Ni₆Ga₂In (C2/m, monoclinic), on the lattice of Ni6Ga2Al; hybrid DFT (HSE06); calculated energy band gap 0.00 eV
Cr₂TaNbC₄ (P2/m, monoclinic); hybrid DFT (HSE06); net spin moment 0.66 μ_B/atom
MoCo₂Ti (I4/mmm, tetragonal); DFT (r2SCAN); atomic volume 12.7 Å³ per atom
Ti₄RuFe₃ (I4/mmm, tetragonal), -2.25% biaxial strain in the (001) plane, other dimensions held; DFT (PBEsol); electronic density of states near the Fermi level (within about 0.4 eV) 0.449 states/eV per atom; ΔE vs. the undeformed cell 24.04 meV atom⁻¹; mean in-plane stress σ_∥ (positive = tensile) -13.13 GPa
MgHfO₃ (P4mm, tetragonal); r2SCAN+D3(BJ); mass per unit volume 6.213 g/cc; mean nearest-neighbour (NN) spacing 2.004 angstrom; a 3.953 angstrom; unit-cell edge length c 4.290 angstrom; Hf-site bond length averaged over the 5 nearest neighbours 2.011 angstrom
CsKGa₂Pb₂ (P4mm, tetragonal); PET-MAD-S 1.6 (machine-learned potential) (remark: doubtful: it relaxed to a cell whose proportions differ from the given one's by over 8%; without LO-TO splitting); ω_max(Γ) 162 cm⁻¹
Ru₅Rh (C2/m, monoclinic), +2.4% biaxial strain in the (001) plane; DFT (PBEsol); calculated energy band gap 0.00 eV
scheelite-type PbWO₄ (I4₁/a, tetragonal); BEEF-vdW; atomic volume 16.0 Å³ per atom; vs experiment: volume 15.28 Å³/atom (diffraction)
AgTi₇ (Fm3̄m, cubic); vdW-DF2 (remark: doubtful: it includes the strain energy of another functional's geometry); formation enthalpy 0.12 eV atom⁻¹
Rb₂Ag₂SnSe₄ (C222, orthorhombic); WC; harmonic mean of the directional hole effective masses 0.465 m_0
glaserite-type K₃ErV₂O₈ (P3̄m1, trigonal); DFT (r2SCAN); net spin moment 0.21 μ_B/atom
MnRu₃Al₂ (P4/mmm, tetragonal), on the lattice of MnCo3Al2; OFR2; net spin moment 0.34 μ_B/atom
Co₄N (Pm3̄m, cubic); DFT (r2SCAN); a 3.709 angstrom; mass per unit volume 8.131 g/cc; mean nearest-neighbour (NN) spacing 2.008 angstrom; shortest N–neighbor distance in the first coordination shell 1.854 angstrom; d_max from N to its first coordination shell 1.854 angstrom; vs experiment: a = 3.738 Å
CH₃N₃O₂Se (P1̄, triclinic), on the lattice of CH3N3O2S; r2SCAN+D3(BJ) (remark: doubtful); harmonic mean of the directional hole effective masses 3.452 m_0
Hf₆P₃Se₄S₂ (C2/m, monoclinic); PET-OMat-S (machine-learned potential) (remark: doubtful: it includes the strain energy of another functional's geometry); formation enthalpy -1.37 eV atom⁻¹
Mn₃Co₄Ga (I4₁/amd, tetragonal); MACE-MPA-0 (machine-learned potential); compression modulus 176 GPa